DFT results

Q: What does HSE06@PBE give for HfO2 (space group P42/nmc)?
A: The theoretical band gap is 6.55 eV.
Experimentally, HfO2 (phase not stated) has a band gap of 5.8 eV (approximate value).

Q: What does HSE06@PBE give for W2SSe3 (space group P3m1) (+0.5% uniaxial strain along [1-100])?
A: The theoretical band gap is 1.22 eV.

Task: estimate the HSE03 result for monoclinic Nb2Se5 (space group C2/m, No. 12).
Answer: theoretical band gap 0.00 eV

Q: What does PBE0 give for tetragonal HgPb4S5 (space group I-4m2, No. 119)?
A: The theoretical band gap is 2.21 eV.

Q: What does r2SCAN give for Ga4PAsSb2 (space group R3m)?
A: The theoretical band gap is 0.00 eV.

Q: What does PBEsol give for rhombohedral Ga2N4ScY (space group R3m, No. 160)?
A: The theoretical band gap is 0.64 eV.

Q: What does GW (G0W0 from PBE) give for trigonal Hf2O6Zr (space group P-3m1, No. 164)?
A: The theoretical band gap is 5.07 eV.

Task: estimate the PBE result for trigonal Fe2MnNi9 (space group P-3m1, No. 164) (under biaxial strain of +3% in the (0001) plane).
Answer: theoretical band gap 0.00 eV

Task: estimate the LDA result for monoclinic HfNbO4 (space group Pc, No. 7) (with the lattice vectors of HfVO4).
Answer: theoretical band gap 0.00 eV

Task: estimate the r2SCAN result for orthorhombic CuO3PbSr (space group Imm2, No. 44) (pressure: 2.5 GPa).
Answer: theoretical band gap 0.00 eV

Task: estimate the GW (G0W0 from PBE) result for 4H-CSi (+2.4% (0001) biaxial strain, out-of-plane dimension fixed).
Answer: theoretical band gap 2.97 eV
Measurements on unstrained CSi (4H, P63mc) find a band gap of 3.2 eV (scanning tunnelling spectroscopy).

Q: What does GW (G0W0 from PBE) give for tetragonal AlInP2 (space group P-4m2, No. 115)?
A: The theoretical band gap is 2.25 eV.
When In0.5Al0.5P (zincblende random alloy, F-43m) is measured, the smallest direct gap is 2.6 eV (film, low-temperature optical absorption).

Task: estimate the PBEsol+SOC result for cubic AlMo6Pt (space group Pm-3, No. 200).
Answer: theoretical band gap 0.00 eV

Task: estimate the PBEsol result for orthorhombic AuITe2 (space group Pmma, No. 51) (under biaxial strain of -3% in the (001) plane).
Answer: theoretical band gap 0.00 eV

Task: estimate the PBEsol result for tetragonal LaNaO6Ta2 (space group P4/mmm, No. 123) (under biaxial strain of +2% in the (110) plane).
Answer: theoretical band gap 0.00 eV

Q: What does PBE give for MgZn2O3 (space group R3) (+0.8% biaxial strain in the (0001) plane)?
A: The theoretical band gap is 1.68 eV.
When MgZn2O3 (alloy, P63mc) is measured, the band gap is 3.99 eV (film, optical transmission).

Q: What does PBE+U give for monoclinic FeH2InS4 (space group Pm, No. 6)?
A: The theoretical band gap is 0.00 eV.

Q: What does r2SCAN give for an atomically thin sheet of ReS4Ti?
A: The theoretical band gap is 0.00 eV.

Task: estimate the rVV10 result for NbVMo2S8 (space group P-6m2).
Answer: theoretical band gap 0.00 eV

Task: estimate the rSCAN result for monoclinic LaLuO3 (space group P21/m, No. 11) (under biaxial strain of +1.2% in the (100) plane).
Answer: theoretical band gap 4.27 eV
In experiments on unstrained LaLuO3 (perovskite, Pnma), the optical gap is 5.6 eV.

Task: estimate the PBE result for cubic OY (space group F-43m, No. 216) (under biaxial strain of +1% in the (110) plane).
Answer: theoretical band gap 0.00 eV

Task: estimate the HSE06 result for monoclinic Cu2GaInO4 (space group P2/m, No. 10).
Answer: theoretical band gap 1.98 eV

Q: What does PBE give for AlTaO4 (space group C2/m) (+0.75% biaxial strain in the (001) plane)?
A: The theoretical band gap is 4.07 eV.

Q: What does PBE give for tetragonal Cd3Mg3P4 (space group P-42m, No. 111)?
A: The theoretical band gap is 0.32 eV.